crystal  symmetry  system  theory  remark  result  experiment
InNi₂Si₂  I4/mmm, #139  -  PET-OMat-S (machine-learned potential)  -  Voigt–Reuss–Hill shear modulus 8.76 GPa; Young's modulus (Voigt–Reuss–Hill average) 25.61 GPa; second-order elastic constant C11 130.6 GPa; second-order elastic constant C12 90.09 GPa; second-order elastic constant C13 95.08 GPa; second-order elastic constant C33 174.4 GPa  -
KNaCaSn  F4̄3m, #216  -  hybrid DFT (HSE06)  doubtful: it includes the strain energy of another functional's geometry  formation energy per atom -0.29 eV per atom  -
BaSr₂NiO₄  C2/c, #15  at 2.5 gigapascals  optB88-vdW  -  highest spin moment of any atom 1.250 μB  -
NbSi  Pm3̄m, #221  -  DFT (r2SCAN)  -  cell volume per atom 15.6 Å3/atom  -
CdHgZn₂S₄  I4̄2m, #121  keeping the MgHgZn₂S₄ lattice  DFT (PBEsol)  -  lowest q = 0 optical phonon frequency ν_opt (minus sign if imaginary) 48.00 cm-1  -
Sc2TeS  P63/mmc  on the lattice of Y2TeS  DFT (r2SCAN)  doubtful  ρab (phonon-limited, 300 K) 74.08 μΩ-cm; c-axis electron-phonon resistivity at 300 K 204.7 μΩ-cm; electron-phonon coupling parameter 0.197; electron MFP at 300 K 5.858 nm  -
InAsS  P2₁/m, #11  -  BEEF-vdW  -  lowest q = 0 optical phonon frequency ν_opt (minus sign if imaginary) 43.73 cm-1  -
Ru4CoNi5  P2/m  -  DFT (PBEsol)  -  cell volume per atom 11.8 Å3/atom  -
Cs₂PoBrCl₅  I4mm, #107  biaxially strained by +3% in the (100) plane  DFT (r2SCAN)  -  calculated direct gap Eg,dir 3.670 eV  -
Rb₂Zn₂OSe₂  C2/m, #12  under uniaxial strain of -1% in the [100] direction  DFT (r2SCAN)  -  lowest q = 0 optical phonon frequency ν_opt (minus sign if imaginary) 69.33 cm-1; orientationally averaged electronic relative permittivity εr,∞ 4.360; zero-frequency electronic refractive index (directional average) 2.088  -
K₂SnGeBr₆  R3, #146  -  DFT (PBEsol)  -  formation energy per atom -1.24 eV per atom  -
Pr2Zr2O5S2  I4/mmm  -  MACE-MPA-0 (machine-learned potential)  -  second-order elastic constant C44 26.20 GPa; VRH Poisson's ratio 0.346; polycrystalline longitudinal elastic wave velocity vl 5.919 km/s; polycrystalline transverse sound velocity 2.871 km/s; Debye temperature from elastic constants 365.5 K  -
Sn2PtS3Se3  Cm  at 3 GPa  DD-RSH-CAM  -  calculated bandgap energy 1.06 eV  -
ScInS3  P21/m  -  HSE06+D3  -  average nearest-neighbor distance around In (CN = 4) 2.463 Å  -
Sn₂F₃I  Cmcm, #63  -  PBEsol+D3  doubtful: it includes the strain energy of another functional's geometry  formation energy per atom -1.92 eV per atom  -
ScTaN₂O  Pmc2₁, #26  -  DFT (r2SCAN)  -  direction-averaged hole mass mh (harmonic mean) 0.690 m_e  -
CdZn₄S₃Te₂  R3m, #160  biaxially strained by +1.5% in the (112̄0) plane  PET-OMAD-S (machine-learned potential)  without LO-TO splitting  top zone-centre optical mode 316 cm-1  -
Zr₂Cu₂Ag₂InAl  P4̄m2, #115  -  DFT-LDA  doubtful: it includes the strain energy of another functional's geometry  formation energy per atom -0.23 eV per atom  -
Co2NbSi2  I4/mmm  +2.4% biaxial strain in the (100) plane, other dimensions held  hybrid DFT (HSE06)  -  lowest q = 0 optical phonon frequency ν_opt (minus sign if imaginary) 127.9 cm-1  -
ZnN₆  P2₁/c, #14  under uniaxial strain of -1.5% in the [010] direction  r²SCAN+D3(BJ)  -  unit-cell parameter a 3.445 Å; b 15.86 Å; c-axis lattice parameter 7.380 Å; theoretical density 2.647 g/cm³; mean nearest-neighbour distance 1.278 Å; shortest Zn–neighbor distance in the first coordination shell 1.977 Å  ZnN6 (P21/c): a = 3.459, b = 16.261 Å (experimental cell quoted from ICSD 430428, on the paper's own axes)
Ta2ZnAl  Amm2  -  DFT (PBEsol)  -  lowest q = 0 optical phonon frequency ν_opt (minus sign if imaginary) 73.56 cm-1  -
MnFeAl4  P4/mmm  -  DFT (r2SCAN)  -  magnetic moment per atom 0.40 Bohr magnetons per atom  -
Al₂TaAsO₈  Cmmm, #65  -  HISS  -  cell volume per atom 9.4 Å3/atom  -
BaCuGe₃  I4mm, #107  keeping the BaAuGe₃ lattice  DFT (r2SCAN)  -  lowest q = 0 optical phonon frequency ν_opt (minus sign if imaginary) 89.07 cm-1  -